First-principles data

Within DFT (PBEsol), tetragonal YOCl (+3% biaxial strain parallel to (001), zero out-of-plane strain) is found to have an average electron effective mass of 0.88 m_e.
Within DFT (r2SCAN), O3-type NaRuO2 (ε = -4.5% along [0001], all other strain components zero) is found to have a maximum site-projected spin moment of 0.860 μ_B.
Within DFT (PBE), TaSbO5 [I4mm, tetragonal] is found to have a cell volume per atom of 19.1 Å^3/atom.
Within WC, the lanthanum scandium oxide LaScO3 [P3m1, trigonal] is found to have a calculated Eg (direct) of 3.762 eV. Measurements on LaScO3 (Pnma) find a band gap of 6.0 eV (onset of optical conductivity).
Within LAK, Sc2BN3 [P3m1, trigonal] is found to have an average electron effective mass of 0.26 m_e.
hcp Ni [P6_3/mmc, hexagonal] was studied in DFT (r2SCAN), where its magnetic moment per atom equals 0.68 μ_B/atom. Measurements on Ni (Fm-3m) find a saturation moment per atom of 0.6 μB (bulk value).
Within DFT (PBEsol), wurtzite InAs [P6_3mc, hexagonal] (+2% isotropic strain within the (0001) plane) is found to have a strain energy per atom of 7.387 meV/atom and an average in-plane stress (σxx + σyy)/2 (tensile > 0) of 2.159 GPa.
Within MACE-MPA-0 (machine-learned potential), ordered Cd0.25Zn0.75O [P-43m, cubic] (remark: without LO-TO splitting) is found to have a highest optical phonon frequency at Γ of 489 1/cm.
the barium oxide BaO [P4/nmm, tetragonal] was studied in DFT-LDA, where its energy relative to the rock-salt phase equals 90.00 meV/atom.
Within PET-MAD-S 1.6 (machine-learned potential), BaCaNb2O6 [P4/mmm] (+1.5% uniaxial strain along [100]) is found to have a cell volume per atom of 13.4 Å^3/atom.
cubic BSb was studied in DFT (PBEsol), where its static dielectric constant ε0 equals 12.0.
Within DFT (r2SCAN), the lanthanum copper indium oxide LaCu2InO4 [C2/m, monoclinic] (+2% isotropic strain within the (001) plane) (remark: without LO-TO splitting) is found to have a highest optical phonon frequency at Γ of 640 1/cm.
the mercury zinc tin phosphide HgZn2Sn3P6 [P-4m2, tetragonal] was studied in WC (remark: doubtful: it includes the strain energy of another functional's geometry), where its ΔHf equals -0.11 eV/atom.
Within SevenNet-l3i5 (machine-learned potential), ordered CoPdGe0.5Si1.5 [Pm, monoclinic] is found to have a ΔHf of -0.48 eV/atom.
IrCu5 intermetallic [R-3m, rhombohedral] (under 6 GPa) was studied in MACE-MPA-0 (machine-learned potential), where its cell volume per atom equals 13.0 Å^3/atom.
Within DFT (PBEsol), TaMoCo4 intermetallic [F-43m, cubic] is found to have an electronic DOS in a window of about ±0.2 eV centered on the Fermi energy of 1.725 states/eV per atom.
Within DFT (PBE), Sc2CoAl3 [P63/mmc] is found to have a maximum site-projected spin moment of 0.000 μ_B.
Within PBE+U, the strontium cobalt chromium oxide SrCo4CrO7 [Cmc2_1, orthorhombic] is found to have a ΔHf of -1.76 eV/atom.
AuNi3 intermetallic [Pmmm, orthorhombic] was studied in DFT (PBEsol), where its cell volume per atom equals 12.1 Å^3/atom.
Within PET-OMAD-S (machine-learned potential), the silver chloride AgCl [F-43m, cubic] (ε = +3% along [110], all other strain components zero) is found to have a strain energy per atom of 3.270 meV/atom and a uniaxial stress (+ tensile, − compressive) of 1.374 GPa.
Within DFT (PBE), α-Cr is found to have a Poisson's ratio (Voigt–Reuss–Hill average) of 0.294, a longitudinal sound velocity vl (polycrystalline) of 7.639 km/s, a vt (polycrystal) of 4.126 km/s and a Debye temperature from elastic wave velocities of 606.1 K. When Cr (Im-3m) is measured, the Poisson's ratio is 0.21 (bcc), the longitudinal speed of sound is 6.65 km/s (isotropic), the transverse speed of sound is 4.03 km/s (polycrystal, 293 K) and the Debye temperature is 630 K (calorimetric, low-temperature limit).
Within DFT (PBE), Ba3AsPO8 [R3m, rhombohedral] is found to have an average electron effective mass of 0.51 m_e.
Within DFT (PBE), the hafnium niobium phosphide HfNbP2 [P-6m2, hexagonal] is found to have an electronic DOS in a window of about ±0.4 eV centered on the Fermi energy of 0.430 states/eV per atom.
LiNbO3-type MgSnO3 (under 5 GPa) was studied in rigid-ion Morse (force field), where its enthalpy with the R32 phase taken as zero equals -64.91 meV/atom.